First-principles data

formula, symmetry, system, observed, functional, remark, calculated band gap [eV]
AlIn2N3, "Cmc21, orthorhombic", -, -, DFT-PBEsol, -, 0.66
Ta2CAl, "R-3m, rhombohedral", -, "Ta2CAl (211 MAX phase, P63/mmc): band gap 0 eV (a metal, no gap)", DFT-r2SCAN, -, 0.00
Zn4S3Se, P3m1, +1.5% biaxial strain in the (11-20) plane, -, DFT-r2SCAN, -, 2.02
Mn4P, "Pm-3m, cubic", -, -, DFT-HSE06, not the ground state, 0.00
Nb2SnS6, "P-3m1, trigonal", -, -, DFT-HSE06, -, 0.00
VTiNb2O8, "Cmm2, orthorhombic", -, -, HSEsol, -, 0.00
Ge2SSe3, "C2, monoclinic", +1.6% strain applied along the [001] axis, -, HSE06@PBE, -, 2.66
Ag3Ni, "Pm-3m, cubic", -, -, LAK, -, 0.00
GaInO3, "R-3, rhombohedral", +0.8% equibiaxial strain in (0001), "unstrained GaInO3 (β-Ga2O3 type, C2/m): band gap 3.3 eV (approximate)", DFT-PBEsol, -, 1.56
SnZrSe3Te, -, "2D sheet, lattice fixed to that of ZrTiSe3Te", -, DFT-PBE, -, 0.00
HfCoF6, "Fm-3m, cubic", -, -, DFT-r2SCAN, "doubtful: the run may have ended in a false, metastable or unconverged electronic or spin state", 0.00
Pb3Mg2Se5, "I4/mmm, tetragonal", -1.6% strain applied along the [100] axis, -, HSE03, -, 0.81
In3Al2GaSe6, -, "sheet, +2.25% uniaxial strain along a shortest lattice vector, other dimensions held", -, HSE06@PBE, -, 2.16
Ta4Ag2O11, "R-3c, rhombohedral", lattice fixed to that of Na2Ta4O11, unstrained Ta4Ag2O11 (R-3c): band gap 3.9 eV (powder), DFT-r2SCAN, -, 2.81
spinel Si3N4, -, -, band gap 4.8 eV (c (cubic)), HSE06@PBE, -, 4.67
ZrHfO4, "P21/c, monoclinic", -, -, PBE0@PBE, -, 6.37